DFT results

Within GGA-PBE, ordered In0.25Ga0.75P (space group R3m, No. 160) is found to have a harmonic average of the effective mass of holes over crystal directions of 0.205 m_0.
Within GGA-PBEsol, VMoS5 (space group I4mm, No. 107) is found to have an average volume per atom of 29.5 A^3/atom.
Ga2NAs (space group P3m1, No. 156) was studied in GGA-PBEsol, where its average volume per atom equals 16.6 A^3/atom.
Within GGA-PBEsol, ordered PbSe0.5Te0.5 (space group Pmc21, No. 26) (under biaxial strain of +3% in the (100) plane) is found to have a longest center-to-vertex distance in the Te coordination polyhedron of 3.420 Å and a strain component in the direction normal to (100) of -1.945 %.
Within r²SCAN+D3(BJ), ordered InSe0.25S0.75 (space group P-3m1, No. 164) is found to have an effective mass of electrons of 0.17 m_0.
Within r²SCAN, YNbO4 (space group P21/c) is found to have an average volume per atom of 13.1 A^3/atom. In experiments on YNbO4 (C2/c), the volume is 12.22 Å³/atom (diffraction).
PtNi2 (space group I4/mmm, No. 139) was studied in GGA-PBE, where its intraband plasma energy for polarisation parallel to the c axis equals 6.235 eV, its product of resistivity and electron mean free path, averaged over directions equals 4.989 10⁻¹⁶ Ω m², its ρλ perpendicular to the c-axis equals 4.699 10⁻¹⁶ Ω m² and its ρλ figure of merit for c-axis transport equals 5.695 10⁻¹⁶ Ω m².
Pb3S2Te (space group I4/mmm) was studied in r²SCAN+rVV10, where its E_f equals -0.59 eV per atom.
Within PET-OMAD-S (machine-learned potential), ordered Hg0.5Cd0.5S0.5Te0.5 (space group P3m1, No. 156) (+1.5% axial strain in the [11-20] direction) (remark: without LO-TO splitting) is found to have a highest optical phonon frequency at Γ of 236 cm-1.
TiMo3Ge8 (space group Pm, No. 6) (-1% axial strain in the [100] direction) was studied in GGA-PBEsol, where its longest center-to-vertex distance in the Mo coordination polyhedron equals 2.884 Å and its average strain perpendicular to the loading direction equals 0.272 %.
ordered Sc0.75In0.25N (space group C2/m, No. 12) (C2/m atomic arrangement with 42% mixed pairs) was studied in PET-MAD-S 1.6 (machine-learned potential), where its average volume per atom equals 11.6 A^3/atom.
N-phase NaNbO3 was studied in GGA-PBE, where its Hill-averaged shear modulus GH equals 41.74 GPa, its isotropic Young's modulus in the Voigt–Reuss–Hill (VRH) scheme equals 110.0 GPa, its elastic stiffness constant C11 equals 188.5 GPa, its elastic stiffness constant C12 equals 65.98 GPa, its elastic stiffness constant C13 equals 55.94 GPa and its elastic stiffness constant C33 equals 175.2 GPa.